At the DFT (LDA) level, rhombohedral samarium metal shows an a of 3.521 Å and a c of 25.386 Å. Experimentally, Sm (R-3m) has a = 3.629, c = 26.2 Å (rhombohedral).
At the DFT-r2SCAN level, alpha-sodium aluminum hexafluoride shows an a of 5.342 Å, a unit-cell parameter b of 5.575 Å, a c of 9.336 Å and a unit-cell angle β of 124.56 °. Experimentally, Na3AlF6 (P21/c) has a = 5.414 Å (monoclinic alpha phase, 295 K, P21/n setting, diffraction, on the paper's own axes).